crystal	symmetry	case	method	remark	result	experiment
Sr2TiSnO6	I4/m	+1% biaxial strain in the (001) plane, other dimensions held	GGA-PBEsol	doubtful	orientationally averaged effective hole mass (harmonic average) 1.742 mₑ	-
2H-tungsten(IV) selenide	-	biaxial ε∥ = -0.5%, (0001) plane	PBE+D3(BJ)	-	theoretical band gap 0.9 eV	WSe2 (P63/mmc): band gap = 1.2 eV (n-type)
bismuth nickel oxide	R3c, no. 161	biaxial ε∥ = -0.8%, (0001) plane	GGA-PBEsol	-	DOS near EF (about ±0.2 eV) 0.477 states/eV per atom; strain energy 1.478 meV/atom; average in-plane stress (σxx + σyy)/2 (tensile > 0) -2.447 GPa	-
Rb2AgSbCl6	Fm-3m	-	r²SCAN	-	V/N 30 Å³ per atom	-
ordered Hf₀.₅Zr₀.₅Se₂	-	2D slab, +3% uniaxial strain along the shortest lattice vector, other dimensions fixed	PET-MAD-S 1.6 (machine-learned potential)	without LO-TO splitting	highest phonon wavenumber at q = 0 (without LO–TO splitting) 234 cm-1	-
magnesia	Fm3̄m, no. 225	uniaxial strain ε = -0.8% along [111]	PBE+D3(BJ)	-	V/N 9 Å³ per atom	unstrained MgO (Fm-3m): volume = 9.34 Å³/atom (300 K, diffraction)
NiAs-type chromium(II) telluride	-	(0001) plane strained biaxially by -3%, remaining dimensions unchanged	GGA-PBEsol	-	magnetization M 1.5 μB per atom	unstrained CrTe (hexagonal pyrrhotite structure, P63/mmc): saturation moment per atom = 1.2 μB (0 K)
PbCaTi2O6	I-42m	-	SCAN	doubtful: it includes the strain energy of another functional's geometry	formation energy per atom -3.0 eV per atom	-